Computed values

| Crystal | Space group | System | experiment | Method | Volume [Å3/atom] |
|---|---|---|---|---|---|
| BaPbTiSnO6 | No. 216 | -1.2% uniaxial strain along [001] | - | DFT (LDA) | 12.6 |
| TiTaRu2 | No. 123 | - | - | DFT (PBE) | 15.3 |
| SnGe3 | No. 156 | +1.5% biaxial strain in the (11-20) plane | - | GFN1-xTB (tight binding) | 26.6 |
| CaZnSeTe | No. 160 | - | - | PET-OMat-S (machine-learned potential) | 25.8 |
| Cu2CdSiO4 | No. 164 | - | - | DFT (PBEsol) | 11.7 |
| HfVO4 | R-3m | - | - | MACE-MPA-0 (machine-learned potential) | 10.1 |
| Ni2GeSi | No. 26 | - | - | PET-OMat-S (machine-learned potential) | 12.9 |
| PbHfCSn | No. 160 | - | - | DFT (LDA) | 22.1 |
| WPI | No. 187 | - | - | PBE+D3(BJ) | 19.7 |
| Hf2Zr3O10 | No. 12 | - | - | MACE-MPA-0 (machine-learned potential) | 11.2 |
| GeSc2SeTe3 | Imm2 | +4.5% biaxial strain in the (100) plane | - | DFT (r2SCAN) | 30.2 |
| LuScTa2Se8 | No. 8 | - | - | MACE-MPA-0+D3(BJ) (machine-learned potential) | 25.2 |
| K2Au4CdS4 | Ibam | +1% biaxial strain in the (010) plane | unstrained K2Au4CdS4 (Ibam): volume = 24.60 Å³/atom (diffraction) | DFT (PBE) | 26.2 |
| Cu6Ir3Pt | No. 187 | - | - | PET-OMAD-S (machine-learned potential) | 12.9 |
| Sn3CdZnSe5 | No. 8 | - | - | PET-MAD-S 1.6 (machine-learned potential) | 25.5 |
| Sr2BiTaO6 | I4/m | - | - | CHGNet 0.3.0 (machine-learned potential) | 15.2 |
| Ti | Fm-3m | - | Ti (P63/mmc): volume = 17.66 Å³/atom (diffraction) | DFT (r2SCAN) | 17.4 |
| elpasolite Rb2NaAlF6 | Fm-3m | - | - | DFT (r2SCAN) | 14.1 |
| Ni | - | - | volume = 10.94 Å³/atom (diffraction) | rSCAN | 10.5 |
| InGaPAs | P1 | P1 order with 58% unlike pairs | - | MACE-MPA-0 (machine-learned potential) | 25.1 |
| Pb3ZrTi2O9 | No. 25 | -1% biaxial strain in the (100) plane | - | DFT (PBEsol) | 13.1 |
| GaPSe4 | No. 82 | - | - | PET-OMat-S (machine-learned potential) | 28.2 |
| AlTaO4 | No. 115 | - | AlTaO4 (C2/m): volume = 11.73 Å³/atom (diffraction) | revTPSS | 9.9 |
| 4H-SiC | - | started as P63mc (form 1) | SiC (R3m): volume = 10.35 Å³/atom (diffraction) | DFT (PBE) | 10.6 |